First-principles data

formula & symmetry & experimental value & method & remark & top zone-centre optical mode [1/cm] \\
\hline
potassium lead chloride & P21/c & - & PBE0 & it relaxed far from the starting structure; without LO-TO splitting & 214 \\
layered LiCoO2 & R-3m & highest zone-centre phonon = 595 cm⁻¹ (rhombohedral layered, Raman spectroscopy) & r2SCAN+U, harmonic & without LO-TO splitting & 616 \\
rock-salt KCl & Fm-3m & highest zone-centre phonon = 145.4 cm⁻¹ & revPBE & without LO-TO splitting & 106 \\
K2SO4 & Pnma & highest zone-centre phonon = 1146 cm⁻¹ (powder, Raman) & LAK & without LO-TO splitting & 1168 \\
orthorhombic strontium bismuth niobate & - & - & DFT-LDA & without LO-TO splitting & 890 \\
bismuth manganite & C2/c & highest zone-centre phonon = 637.4 cm⁻¹ (300 K, Raman scattering) & RPBE & without LO-TO splitting & 497 \\
spinel zinc cobaltite & - & ZnCo2O4 (spinel, Fd-3m): highest zone-centre phonon = 686.31 cm⁻¹ (A1g, highest Raman mode, cation-disordered electrodeposited film, Raman spectroscopy) & DFT (PBE) & without LO-TO splitting & 673 \\
tetragonal magnesium fluoride & - & highest zone-centre phonon = 511.2 cm⁻¹ (rutile, single crystal, 300 K, Raman spectroscopy) & DFT (PBE) & without LO-TO splitting & 487 \\
platinum diselenide & P-3m1 & - & revPBE+D3 & without LO-TO splitting & 220 \\
zinc tungstate & P2/c & highest zone-centre phonon = 906.9 cm⁻¹ (Raman scattering) & rev-vdW-DF2 & without LO-TO splitting & 874 \\
rock-salt chromium mononitride & Fm-3m & CrN (Fm-3m): highest zone-centre phonon = 403 cm⁻¹ (film, 300 K, far-infrared ellipsometry) & HSE06 hybrid DFT & without LO-TO splitting & 416 \\
rhombohedral bismuth(III) telluride & R-3m & highest zone-centre phonon = 132.1 cm⁻¹ (Raman) & HSEsol & without LO-TO splitting & 149 \\
T′-Nd2CuO4 & I4/mmm & highest zone-centre phonon = 511 cm⁻¹ (tetragonal T' structure, single crystal, infrared reflectivity) & r2SCAN, harmonic & without LO-TO splitting & 514 \\
perovskite TiYO3 & Pnma & highest zone-centre phonon = 650 cm⁻¹ (single crystal, 80 K, polarized Raman scattering) & r2SCANh & without LO-TO splitting & 653 \\
rutile-type manganese difluoride & - & highest zone-centre phonon = 480.5 cm⁻¹ (rutile, antiferromagnetic, 5 K, Raman scattering) & HSEsol & without LO-TO splitting & 486 \\
c-boron phosphide & - & highest zone-centre phonon = 794 cm⁻¹ (zinc blende, 300 K, Raman scattering) & revPBE & without LO-TO splitting & 793 \\
portlandite (hydrated lime) & - & highest zone-centre phonon = 3645 cm⁻¹ (brucite type, powder, infrared spectroscopy) & LAK & without LO-TO splitting & 3807 \\
indium(III) antimonide & - & highest zone-centre phonon = 180 cm⁻¹ (zinc blende, Raman spectroscopy) & vdW-DF2 & without LO-TO splitting & 147 \\
β-Mo2Bi2O9 & - & - & PBEsol, harmonic, on the crystal relaxed again in that & without LO-TO splitting & 903 \\
Co3O4 & Fd-3m & highest zone-centre phonon = 688 cm⁻¹ (cubic spinel, powder, Raman spectroscopy) & DFT (PBE) & without LO-TO splitting & 619 \\
skutterudite cobalt triantimonide & - & highest zone-centre phonon = 275 cm⁻¹ (skutterudite, highest infrared-active F_u mode, far-infrared spectroscopy) & r2SCAN, harmonic & without LO-TO splitting & 268 \\
B2 cesium bromide & - & highest zone-centre phonon = 76.39 cm⁻¹ (measured phonon dispersion) & revPBE+D3 & without LO-TO splitting & 61 \\
1T-platinum(IV) sulfide & - & PtS2 (P-3m1): highest zone-centre phonon = 343 cm⁻¹ (film, Raman) & B3LYP & it relaxed far from the starting structure; without LO-TO splitting & 332 \\
2H-WSe2 & P63/mmc & highest zone-centre phonon = 310 cm⁻¹ (resonant Raman scattering) & vdW-DF2 & without LO-TO splitting & 273 \\
zinc-blende GaAs & F-43m & highest zone-centre phonon = 268.2 cm⁻¹ (far-infrared ellipsometry) & revPBE & without LO-TO splitting & 246 \\
chalcopyrite cadmium silicon phosphide & - & - & optB88-vdW & without LO-TO splitting & 457 \\
diamond-cubic Ge & Fd-3m & highest zone-centre phonon = 301 cm⁻¹ (Raman spectroscopy) & AM05 & without LO-TO splitting & 286 \\
rock-salt potassium iodide & - & KI (Fm-3m): highest zone-centre phonon = 101 cm⁻¹ (film, far-infrared transmission) & optB86b-vdW & without LO-TO splitting & 107 \\
Ag2MoO4 & Fd-3m & highest zone-centre phonon = 873 cm⁻¹ (powder, micro-Raman) & optB88-vdW & without LO-TO splitting & 829 \\
wulfenite (lead(II) molybdate) & I41/a & highest zone-centre phonon = 876 cm⁻¹ (tetragonal wulfenite, powder, Raman spectroscopy) & BLYP & without LO-TO splitting & 841 \\
galena (lead sulphide) & Fm-3m & highest zone-centre phonon = 65 cm⁻¹ (at 300 K) & vdW-DF3-opt2 & without LO-TO splitting & 69 \\
wurtzite CdS & P63mc & CdS (F-43m): highest zone-centre phonon = 246 cm⁻¹ (film, 4.1 nm, 100 K, in situ resonant Raman) & rVV10 & without LO-TO splitting & 283 \\